Computed values

## SrCa2Cu9 in R-3m
DFT (PBEsol) results
volume per atom: 16.0 Å³/atom

## NiCu in C2, No. 5
rSCAN results
remark: doubtful: it includes the strain energy of another functional's geometry
E_form: 0.05 eV atom⁻¹

## BiF3 in P6_3/mmc, No. 194
PET-OMat-S (machine-learned potential) results
volume per atom: 13.3 Å³/atom
measured: BiF3 (Fm-3m): volume = 12.10 Å³/atom (295 K, diffraction)

## Sr3Ir in P6_322, No. 182
TM results
remark: doubtful: it includes the strain energy of another functional's geometry
E_form: 0.03 eV atom⁻¹

## HgSbSe2I in C2/m, No. 12
HSE06 hybrid DFT results
calculated minimum direct band gap: 1.912 eV

## Mg2Zn2S3Se in R3m, No. 160
DFT (PBEsol) results
E_form: -1.03 eV atom⁻¹

## Sr3Fe2O4F2 in I4/mmm
r2SCAN meta-GGA results
E_form: -2.68 eV atom⁻¹

## Ge2OF2 in P4_2/nmc, No. 137
SevenNet-l3i5 (machine-learned potential) results
remark: doubtful: it relaxed to a cell whose proportions differ from the given one's by over 8%
volume per atom: 17.9 Å³/atom

## Mg2Sc2Mn in I4/mmm, No. 139
DFT (PBEsol) results
polycrystalline shear wave velocity: 3.092 km s⁻¹
Debye temperature Θ_D from the average sound velocity: 378.9 K

## InAlBP3 in Imm2, No. 44
rSCAN results
hole effective mass m_h* harmonically averaged over directions: 0.274 m0

## Zr4P in Pm-3m, No. 221
DFT (PBEsol) results
E_form: -0.32 eV atom⁻¹

## Be2ZnCd5S8 in C2, No. 5, on the lattice of Be2Mg5ZnS8
HSE06 hybrid DFT results
calculated band gap: 3.10 eV